DFT results

Formula & Symmetry & Case & Theory & Result & measured \\
\hline
ScNi$_2$Si & No. 194 & - & DFT-r2SCAN & heat of formation -0.75 eV/atom & - \\
TiO2-II & Pbcn & - & DFT-r2SCAN & principal EFG component V$_{zz}$ at the Ti site 2.93 ×10²¹ V/m²; EFG asymmetry parameter η at the Ti site 0.30; abs(C$_Q$) for Ti 17.5 MHz; highest zero-field quadrupole resonance frequency of the Ti nuclei 3.72 MHz; principal EFG component V$_{zz}$ at the O site -2.96 ×10²¹ V/m²; EFG asymmetry parameter η at the O site 0.56 & TiO2 (I41/amd): quadrupole coupling = 4.79 MHz (for Ti, for ⁴⁹Ti, at room temperature, by nuclear magnetic resonance, on a powder); TiO2 (P42/mnm): field gradient asymmetry = 0.19 (for Ti, at room temperature, by nuclear magnetic resonance, on a powder) \\
GdAt$_3$ & No. 148 & - & r2SCAN+rVV10 & splitting between the top valence band and the next same-spin band 0.00 eV & - \\
nickel(II) pyrovanadate & No. 12 & - & r2SCAN+U & average spin moment per Ni atom including induced moments 2 μB & - \\
Mg$_2$CrRh$_5$B$_2$ & No. 127 & - & DFT-r2SCAN & atomic volume 12.8 Å³ per atom & - \\
PtAuZn & No. 38 & - & DFT-r2SCAN & heat of formation -0.34 eV/atom & - \\
Mg$_6$Ni & No. 2 & - & DFT-r2SCAN & average partial charge on magnesium by Bader partitioning 0.85 e; average partial charge on nickel by Bader partitioning -5.11 e & - \\
SnVO(PO$_4$) & No. 2 & 119Sn Mössbauer resonance & DFT-r2SCAN & Sn IS vs. CaSnO$_3$ or SnO$_2$ 3.70 mm/s; ΔE$_Q$(Sn) 2.43 mm/s; principal EFG component V$_{zz}$ at the Sn site -28.4 ×10²¹ V/m²; EFG asymmetry parameter η at the Sn site 0.43 & - \\
Ba$_4$ZrV$_3$O$_{12}$ & No. 5 & - & r2SCAN+U & stiffness matrix element C$_{44}$ 44.1 GPa; stiffness matrix element C$_{55}$ 44.4 GPa; stiffness matrix element C$_{66}$ 75.2 GPa; stiffness matrix element C$_{15}$ -1.6 GPa; stiffness matrix element C$_{25}$ -5.5 GPa; stiffness matrix element C$_{35}$ -0.3 GPa & - \\
NiPdCu4 & P4/mmm & - & DFT-r2SCAN & atomic volume 11.8 Å³ per atom & - \\
η-AuSn4 & Ccce & - & DFT-r2SCAN & imaginary part of the interband dielectric function at 0.5 eV 99; imaginary part of the interband dielectric function at 0.75 eV 78; imaginary part of the interband dielectric function at 1 eV 78; imaginary part of the interband dielectric function at 1.25 eV 59; imaginary part of the interband dielectric function at 1.5 eV 53; imaginary part of the interband dielectric function at 2 eV 37 & - \\
Tl$_2$CuRhF$_6$ & No. 225 & - & DFT-r2SCAN & principal EFG component V$_{zz}$ at the Tl site 0.00 ×10²¹ V/m²; principal EFG component V$_{zz}$ at the Cu site 0.00 ×10²¹ V/m²; principal EFG component V$_{zz}$ at the Rh site 0.00 ×10²¹ V/m²; principal EFG component V$_{zz}$ at the F site 15.5 ×10²¹ V/m²; EFG asymmetry parameter η at the F site 0.00 & - \\